Calculated properties

- Fe3CoNi (R3m), (11-20) surface, 3.7 Å film: r2SCAN (remark: not the ground state; doubtful: it includes the strain energy of another functional's geometry) surface energy γ 2.3 J m-2
- PtGeS2Se (C2/m), P substituting for S (2-fold site), 12.5% P: HSE06 (remark: doubtful) theoretical widest DOS gap near the Fermi level E_F 0.950 eV
- In2Al3N5 (C2), (100) surface, 14.6 Å film: AM05 (remark: doubtful: it includes the strain energy of another functional's geometry) surface energy γ 2.7 J m-2
- Cd2HgSe2Te (Imm2): Stillinger-Weber (force field) volume per atom 30 Å3/atom
- Cu2O5Ru (C2/m), neutral Cu vacancy (5-fold site), 32-atom supercell: r2SCAN average DOS within approximately ±0.4 eV of the Fermi level 0.544 states/eV per atom
- HfNiAuAl (P-3m1), Ta substituting for Hf, 1 in 8: HSE12s average DOS within approximately ±0.4 eV of the Fermi level 0.348 states/eV per atom
- AsSbSr3 (Pmmn), (100)-oriented surface, t_film = 7.1 Å: PET-OMAD-S+D3(BJ) (machine-learned potential) surface energy γ 1.0 J m-2
- NiAs-type AlP (P63/mmc), Hg substituting for Al, 1 in 18: HSE06 average DOS within approximately ±0.4 eV of the Fermi level 0.183 states/eV per atom
- inverse perovskite Ba3OPb (Pm-3m): r2SCAN Voigt–Reuss–Hill shear modulus 27.24 GPa, polycrystalline Young's modulus (Hill) 66.27 GPa, stiffness matrix element C11 72.79 GPa, stiffness matrix element C12 22.06 GPa, stiffness matrix element C44 28.56 GPa, ν_H 0.217
- CdSn5O6 (Pm), sheet, 2 layers: r²SCAN+D3(BJ) cleavage energy E_cl 0.6 J m-2
- β-HgS, Zr substituting for Hg, 12.5% Zr substitution: CAM-B3LYP (remark: doubtful) theoretical widest DOS gap near the Fermi level E_F 1.530 eV, theoretical occupied-unoccupied gap 1.530 eV [lab value: HgS (F-43m): optical gap = 0.54 eV (film, absorption edge from transmission and reflection)]
- Ti4CuSi4 (C2/m): LDA (remark: doubtful: it includes the strain energy of another functional's geometry) ΔH_f -0.8 eV per atom
- Mo3S4Se4Ti (P3m1), neutral Se vacancy (site 1 of 4), 36-atom supercell: HSE06+D3(BJ) average DOS within approximately ±0.4 eV of the Fermi level 0.068 states/eV per atom
- AlAuTa2 (I4/mmm): vdW-DF3-opt1 average DOS within approximately ±0.2 eV of the Fermi level 0.585 states/eV per atom, average v_F 4.603 10⁵ m/s
- Bi2GaY6 (P-62m), neutral native Ga interstitial, relative to the pure elements, supercell of 27 atoms: HSE06 (remark: doubtful: it includes the strain energy of another functional's geometry) ΔE_f -0.3 eV
- Al2LaPdPt (P4/nmm), (100)-oriented surface, t_film = 6.5 Å: PBEsol surface energy γ 1.4 J m-2
- GaRu4Y4 (C2/m): HSE06 (remark: doubtful: it includes the strain energy of another functional's geometry) ΔH_f -0.5 eV per atom
- C3Hf5O2Zr (P1): r2SCAN average DOS within approximately ±0.4 eV of the Fermi level 0.270 states/eV per atom, Voigt–Reuss–Hill shear modulus 124.7 GPa, polycrystalline Young's modulus (Hill) 311.2 GPa, enthalpy of mixing ΔH_mix from the C2/m end members Zr6C3O2 and Hf6C3O2 -1.858 meV per atom, ν_H 0.248, v_L (polycrystal) 5.576 km/s
- Nb2Mn3Al (P63/mmc): PBEsol volume per atom 13 Å3/atom
- AgPdSn4 (P4/mmm), (101)-oriented surface, t_film = 3.8 Å: r²SCAN+SOC (remark: doubtful: it includes the strain energy of another functional's geometry) surface energy γ 0.5 J m-2
- 1T-PdTe2, Cd substituting for Pd, 16.7% Cd substitution: PBEsol average DOS within approximately ±0.4 eV of the Fermi level 0.485 states/eV per atom
- Ba3NiO4 (R-3c): r²SCAN+rVV10 theoretical widest DOS gap near the Fermi level E_F 1.124 eV, theoretical occupied-unoccupied gap 1.124 eV
- S4Sn3Te4Ti (C2/m), P substituting for S, 1 of 12 replaced: r2SCAN average DOS within approximately ±0.4 eV of the Fermi level 0.315 states/eV per atom
- Cs2SnBrI3 (Immm), (100) surface, 14.4 Å film: HISS theoretical lowest direct band-gap energy E_dir 1.924 eV